Task: estimate the DFT-PBEsol result for Al<sub>2</sub>Zn (No. 140) (at 9 GPa).
Answer: density of states within about 0.2 eV of the Fermi level 0.322 states/eV per atom

Task: estimate the PBE0@PBE result for Rb<sub>5</sub>Cl<sub>4</sub>I (No. 123) (on the lattice of Cs5Cl4I).
Answer: computed band gap 5.16 eV

Task: estimate the PET-MAD-S 1.6 (machine-learned potential) result for Ti<sub>4</sub>ZrN<sub>5</sub> (No. 71).
Answer: lowest optical phonon at the zone centre (negative if imaginary) 153.5 cm⁻¹

Task: estimate the DFT-PBEsol result for Ga<sub>5</sub>Al<sub>3</sub>P<sub>4</sub>As<sub>4</sub> (No. 160) (+2% biaxial strain in the (10-10) plane, other dimensions held).
Answer: mean distance to the nearest neighbour 2.421 Å, shortest distance from As to its first shell of neighbours 2.443 Å and longest distance from As to its first shell of neighbours 2.500 Å

Q: What does DFT-PBEsol give for TiTaRu2 (P4/mmm) (+1% biaxial strain in the (110) plane)?
A: The lattice constant a is 3.064 Å, the lattice constant c is 6.363 Å, the density is 11.99 g/cm³, the mean distance to the nearest neighbour is 2.650 Å, the shortest distance from Ti to its first shell of neighbours is 2.630 Å and the longest distance from Ti to its first shell of neighbours is 2.667 Å.

Task: estimate the PET-OMat-S (machine-learned potential) result for MnFeSb (No. 189).
Answer: bulk modulus 99 GPa

Task: estimate the PET-OMAD-S (machine-learned potential) result for Hf<sub>7</sub>V (No. 187) (+2% biaxial strain in the (0001) plane, other dimensions held).
Answer: energy relative to the unstrained cell 10.51 meV/atom and mean in-plane stress, positive in tension 4.079 GPa

Q: What does DFT-PBE give for B2 YZn (Pm-3m) (at 2 GPa)?
A: The computed band gap is 0.00 eV.
Experimentally, YZn (Pm-3m) at ambient pressure has a band gap of 0 eV (a metal, no gap).

Task: estimate the DFT (LDA) result for TaMoS<sub>2</sub>Se<sub>2</sub> (No. 156).
Answer: density of states within about 0.2 eV of the Fermi level 0.444 states/eV per atom

Task: estimate the MS2 result for Na<sub>3</sub>Bi (No. 194) (on the lattice of Na3Sb) (remark: doubtful: the gap is so narrow that the bands may be crossed or inverted).
Answer: computed band gap 0.04 eV
Experimentally, Na3Bi (P63/mmc) has a band gap of 0.36 eV (film, 1 layer, 5 K, scanning tunnelling spectroscopy).

Q: What does PBE0@PBE give for NaClF<sub>2</sub> (No. 166)?
A: The computed band gap is 5.54 eV.

Q: What does DFT-PBE give for hexagonal PtPb?
A: The volume is 23.1 Å³/atom.
Experiment gives it a volume of 21.49 Å³/atom (diffraction).

Q: What does DFT-PBEsol give for IrCo (No. 166) (remark: not the ground state; doubtful)?
A: The magnetic moment is 0.71 μB/atom.

Task: estimate the DFT-r2SCAN result for Cd4Te3Se (P-43m) (+3% biaxial strain in the (111) plane).
Answer: lowest optical phonon at the zone centre (negative if imaginary) 39.30 cm⁻¹

Q: What does DFT-PBE give for rock-salt ScC (Fm-3m)?
A: The bulk modulus is 155 GPa.

Task: estimate the DFT-PBEsol result for SnWO<sub>5</sub> (No. 6) (+1.2% uniaxial strain along [100]).
Answer: volume 13.7 Å³/atom